Calculated properties

tetragonal zirconium monosulfide (ZrS) [P4/nmm] was studied in LAK, where its density of states within about 0.4 eV of the Fermi level equals 0.576 states/eV per atom.

tetragonal CuAgHgI4 [I-4] was studied in SevenNet-l3i5 (machine-learned potential), where its energy of formation equals -0.4 eV per atom.

trigonal VReS3Te [P3m1] was studied in r2SCAN+D3(BJ), where its volume equals 18 Å³ per atom.

Within PET-OMat-S (machine-learned potential), rhombohedral MnNi4Ga3 [R-3m] is found to have a volume of 12 Å³ per atom.

Within DFT (LDA), tetragonal potassium azide is found to have a volume of 15 Å³ per atom. Experimentally, KN3 (I4/mcm) has a volume of 16.62 Å³/atom (diffraction).

monoclinic GeTiO4 [Cc] (-1% biaxial strain in the (100) plane) was studied in DFT (r2SCAN), where its density equals 2.554 g/cm³, its mean distance to the nearest neighbour equals 1.746 Å, its shortest distance from O to its first shell of neighbours equals 1.734 Å, its longest distance from O to its first shell of neighbours equals 1.806 Å and its strain normal to the (100) plane equals 1.127 %.

orthorhombic BaSr2CdTe4 [Cmmm] was studied in PET-OMat-S (machine-learned potential), where its bulk modulus equals 33 GPa.

Within SevenNet-0 (machine-learned potential), rhombohedral Ga2NP [R3m] (+3% biaxial strain in the (0001) plane, other dimensions held) is found to have a lowest optical phonon at the zone centre (negative if imaginary) of 60.09 cm⁻¹.

TiPtS3Te [P3m1] was studied in HSE06+D3(BJ), where its elastic constant C33 equals 49.90 GPa, its elastic constant C44 equals 24.54 GPa and its Poisson's ratio (Hill average) equals 0.240.

Within PET-OMat-S (machine-learned potential), Heusler NbCo2Al [Fm-3m] is found to have a lowest optical phonon at the zone centre (negative if imaginary) of 205.1 cm⁻¹.

LiO [P-62m] (+3% uniaxial strain along [1-100], other dimensions held) was studied in DFT (PBEsol), where its computed smallest direct gap equals 2.836 eV. In the lab, unstrained LiO (P63/mmc) shows an optical gap of 3.0 eV (powder, 295 K, UV/Vis diffuse reflectance).

Within SCAN, tetragonal Al4PAs2Sb [I-42m] (+1% uniaxial strain along [100]) is found to have a computed smallest direct gap of 1.427 eV.

orthorhombic HfCu [Cmme] was studied in DFT (r2SCAN), where its volume equals 17 Å³ per atom.

monoclinic InGaNAs [Pm] was studied in WC (remark: doubtful: it includes the strain energy of another functional's geometry), where its energy of formation equals 0.1 eV per atom.

Cu2CdGeSeS3 [P1] was studied in evGW0@PBEsol, where its computed band gap equals 1.0 eV.

Within DFT (PBEsol), Cs2Ga2Br3Cl3 [P1] is found to have a bulk modulus of 8 GPa.

Within hybrid DFT (HSE06), tetragonal La2BiO2 [I4/mmm] (+0.8% biaxial strain in the (001) plane) (remark: without LO-TO splitting) is found to have a top optical phonon of 430 cm⁻¹.

orthorhombic ZrGeS3Se [Cmc2_1] was studied in HSE06+D3(BJ), where its volume equals 21 Å³ per atom.

tetragonal BaScSiF [P4/nmm] was studied in HISS (remark: without LO-TO splitting), where its top optical phonon equals 329 cm⁻¹.

Within DFT (PBEsol), orthorhombic K2NaLiSSe [Pmm2] (remark: without LO-TO splitting) is found to have a top optical phonon of 299 cm⁻¹.

hexagonal cobalt diboride (CoB2) [P6_3/mmc] (on the lattice of RuB2) was studied in PET-MAD-S 1.6 (machine-learned potential) (remark: without LO-TO splitting), where its top optical phonon equals 600 cm⁻¹.

rhombohedral LuZnPO [R-3m] was studied in DD-RSH-CAM, where its computed smallest direct gap equals 2.070 eV.

trigonal NbMoSi2 [P3m1] (on the lattice of NbMoAs2) was studied in DFT (PBEsol), where its resistivity from phonons at 300 K (in the basal plane) equals 78.40 μΩ cm, its resistivity from phonons at 300 K (along c) equals 142.2 μΩ cm, its electron-phonon coupling constant λ equals 0.466 and its electrons' mean free path at 300 K equals 3.511 nm.

CuCdSn2Sb4 [I-4] was studied in DFT (r2SCAN), where its energy of formation equals 0.0 eV per atom.

rhombohedral CaMgS2O8 [R-3] was studied in DFT (LDA) (remark: doubtful: it includes the strain energy of another functional's geometry), where its energy of formation equals -2.4 eV per atom.

monoclinic InGa2Al2N5 [Cm] was studied in DFT (PBEsol), where its volume equals 12 Å³ per atom.

Within MEAM (force field), hexagonal Mn5Fe [P-62m] (+1.12% shear strain between [11-20] and [1-100]) (remark: without LO-TO splitting) is found to have a top optical phonon of 238 cm⁻¹.

Within MACE-MPA-0 (machine-learned potential), tetragonal MgCd2Hg2Se5 [I-4m2] is found to have an elastic constant C44 of 20.53 GPa, a Poisson's ratio (Hill average) of 0.344, a longitudinal speed of sound in a polycrystal of 3.144 km/s, a transverse speed of sound in a polycrystal of 1.532 km/s and an elastic Debye temperature of 164.9 K.

Within rVV10, orthorhombic silicon diselenide (SiSe2) [Ibam] (at 6 GPa) is found to have a volume of 23 Å³ per atom. Experiment gives SiSe2 (Ibam) at ambient pressure a volume of 28.28 Å³/atom (diffraction).

2H-GaCuO2 was studied in MS0, where its energy of formation equals -1.4 eV per atom.

Within DFT (r2SCAN), tetragonal ZrMg2Ga [I4/mmm] (on the lattice of ZrIn2Ga) is found to have a density of states within about 0.2 eV of the Fermi level of 0.987 states/eV per atom and a mean Fermi velocity of 3.358 10⁵ m/s.

Within optB86b-vdW, triclinic Nb2TiSnS8 [P-1] (remark: doubtful: it includes the strain energy of another functional's geometry) is found to have an energy of formation of -1.0 eV per atom.